Simulation summary

Within PET-OMat-S (machine-learned potential), hexagonal AlZn2Pt (P63/mmc) is found to have a shear modulus (Hill average) of 46.13 GPa, a Young's modulus (Hill average) of 122.5 GPa, an elastic constant C11 of 210.0 GPa, an elastic constant C12 of 106.4 GPa, an elastic constant C13 of 65.78 GPa and an elastic constant C33 of 180.3 GPa.

Within r2SCAN+D3(BJ), β-caesium lead bromide (-1% uniaxial deformation along [001]) is found to have a calculated smallest direct gap of 2.227 eV.

Within DFT (PBEsol), trigonal SnGa2Cu2 (P-3m1) is found to have a lowest optical phonon at the zone centre (negative if imaginary) of 70.59 cm⁻¹.

orthorhombic Al4NSb3 (Amm2) (at a pressure of 4 GPa) was studied in PET-OMat-S (machine-learned potential), where its volume equals 21.4 Å³/atom.

Within r2SCAN meta-GGA, orthorhombic TaAs2BiO10 (Fmm2) (at a pressure of 8 GPa) is found to have a density of states within about 0.4 eV of the Fermi level of 0.070 states/eV per atom.

Within r2SCAN meta-GGA, orthorhombic Ru4Ti3Ge4 (Immm) is found to have a formation energy of -0.44 eV/atom.

trigonal In2AuAg2Co (P3m1) was studied in DFT (PBEsol), where its density of states within about 0.2 eV of the Fermi level equals 0.662 states/eV per atom, its spin polarisation near the Fermi level equals -55.41 % and its largest spin moment on one atom equals 1.013 μB.

Within HSE03, vacancy-ordered double perovskite rubidium hexachlorostannate(IV) (in the Cs2SnCl6 lattice) is found to have a calculated band gap of 3.75 eV. When unstrained Rb2SnCl6 (Fm-3m) is measured, the optical gap is 4.42 eV (powder, diffuse reflectance).

Within MS0, rhombohedral PtRuSr8O12 (R-3) (remark: doubtful: it includes the strain energy of another functional's geometry) is found to have a formation energy of -2.48 eV/atom.

Within DFT-LDA, monoclinic SnHfSe4 (C2/m) (remark: doubtful) is found to have a density of states within about 0.2 eV of the Fermi level of 0.311 states/eV per atom.

Within PBEsol+SOC, USn3 (P4/mmm) (+4.5% biaxial strain in the (110) plane) is found to have a net magnetic moment of 0.00 μB/atom.

MnCo3Pt2Ni2 (P-4m2) was studied in r2SCAN meta-GGA, where its volume equals 12.4 Å³/atom.